First-principles data

We ran MS0 on Mo2GaC MAX phase (-2.4% axial strain along [0001] at fixed cross-section) and found that its calculated band gap Eg is 0.00 eV. In the lab, unstrained Mo2GaC (P63/mmc) shows a band gap of 0 eV (a metal, no gap).

We ran MACE-MPA-0 (machine-learned potential) on Mo2RhNi (Pmmn, orthorhombic) (ε_biax = +2.25% in the (001) plane) and found that its V/N is 14.5 Å³/atom.